DFT results

At the HSE06 hybrid DFT level, Mg3HgZn4Se8 (#156) (-3% biaxial strain in the (0001) plane) shows a calculated smallest valence-to-conduction band gap at the same k-point of 1.454 eV, an energy difference ΔE with respect to the unstrained lattice of 15.41 meV/atom and a mean in-plane stress (negative in compression) of -3.282 GPa.
According to HSE06+D3(BJ), Ca6SO2Cl6 (#162) has a calculated smallest valence-to-conduction band gap at the same k-point of 5.320 eV, a hole effective mass (harmonic mean over directions) of 1.188 m_e, a Voigt–Reuss–Hill shear modulus of 16.78 GPa, a modulus of elasticity (Hill average) of 43.09 GPa, an elastic constant C11 of 79.47 GPa and an elastic constant C12 of 29.82 GPa.
According to HSE06 hybrid DFT, Pb3ZnSSe3 (#38) has a calculated smallest valence-to-conduction band gap at the same k-point of 1.014 eV.
According to HSE06+D3(BJ), chloranil (C6Cl4O2) (at 4.5 GPa) has a calculated smallest valence-to-conduction band gap at the same k-point of 2.255 eV and a hole effective mass (harmonic mean over directions) of 1.674 m_e.
At the HSE06+D3 level, NbOCl2 (#12) shows a calculated smallest valence-to-conduction band gap at the same k-point of 1.811 eV.
According to AM05, Sr4BiSbBr2 (#11) has a calculated smallest valence-to-conduction band gap at the same k-point of 0.993 eV.
At the rVV10 level, C16H10HgN4S4 (#5) (-2.4% biaxial strain in the (001) plane, other dimensions held) shows a calculated smallest valence-to-conduction band gap at the same k-point of 2.034 eV.
According to HSE06 hybrid DFT, SbOCl (#129) (on the lattice of GdOCl) has a calculated smallest valence-to-conduction band gap at the same k-point of 2.700 eV.
According to DSH, C30H12O4 (#2) (at 2 GPa) has a calculated smallest valence-to-conduction band gap at the same k-point of 2.399 eV. Experiment gives C30H12O4 (P-1) an optical gap of 2.2 eV (film, UV-vis absorption onset).
At the HSE06@PBE level, MgZn2Te3 (#119) shows a calculated smallest valence-to-conduction band gap at the same k-point of 2.388 eV.
According to HSE06+D3(BJ), C28H26N4S4 (#2) (at 4.5 GPa) (remark: doubtful: the cell isn't fully relaxed) has a calculated smallest valence-to-conduction band gap at the same k-point of 1.178 eV.
According to DFT (PBEsol), SnSiGeO6 (#1) (+2.4% biaxial strain in the (010) plane, other dimensions held) has a calculated smallest valence-to-conduction band gap at the same k-point of 3.010 eV.